## Na2AuBi (#63), point defect Sn_Bi, 1 in 8
vdW-DF2 results
remark: doubtful
net spin moment of the cell: 0.407 μB
largest spin moment on one atom: 0.069 μB

## (100) Rh2O3(II)-type Ga2O3 surface, 3.7 Å film
r2SCAN results
ionization potential: 6.84 eV

## RaSr2F6 (I4/mmm), (100) surface, 6.3 Å film
HSE06 results
computed band gap: 6.75 eV

## o-SiP2 (#62), isolated sheet, 3 layers
LDA results
hole mass (harmonic mean over directions): 0.684 m_e

## orthorhombic LaInO3 (#62)
HSE06 results
density: 7.150 g/cm³
mean distance to the nearest neighbour: 2.206 Å
lattice constant a: 5.944 Å
lattice constant b: 8.250 Å
lattice constant c: 5.716 Å
mean distance from La to its 8 nearest neighbours: 2.622 Å
measured: a = 5.932, b = 8.214, c = 5.718 Å (powder XRD, on the paper's own axes)

## cubic K2LiAlH6, point defect Na_K, 1 in 8
r2SCAN0 results
computed widest gap near the Fermi level: 4.670 eV
computed gap between filled and empty levels: 4.670 eV

## FeAlSi (#107), point defect V_Fe×, 27-atom cell
r2SCAN results
density of states within about 0.4 eV of the Fermi level: 0.197 states/eV per atom
spin polarisation near the Fermi level: 66.36 %
net spin moment of the cell: 7.001 μB
largest spin moment on one atom: 1.301 μB

## (100) BaAg2SiSe2Te2 surface (#5), 11.0 Å film
vdW-DF-cx results
remark: doubtful: the cells may differ in a second way, such as a distortion that only some of them made, so their differences needn't come from the stated change
ionization potential: 5.02 eV

## W2TiMoTe8 (#25), point defect V_W× (site 1 of 2), 24-atom cell
HSEsol results
density of states within about 0.4 eV of the Fermi level: 0.436 states/eV per atom

## Sr4Bi2Sb (I-42d), neutral Sr interstitial, 28-atom cell, from the pure elements
r2SCAN results
formation energy: 0.25 eV

## HfSHBr (R3m)
MACE-MPA-0+D3(BJ) (machine-learned potential) results
remark: without LO-TO splitting
highest zone-center phonon: 1186 cm-1

## Ga2Al3PSb2As2 (C2)
LDA results
remark: doubtful: it includes the strain energy of another functional's geometry
energy of mixing from Ga2Al3PAs4 and Ga2Al3PSb4 in the Imm2 structure: 8.983 meV/atom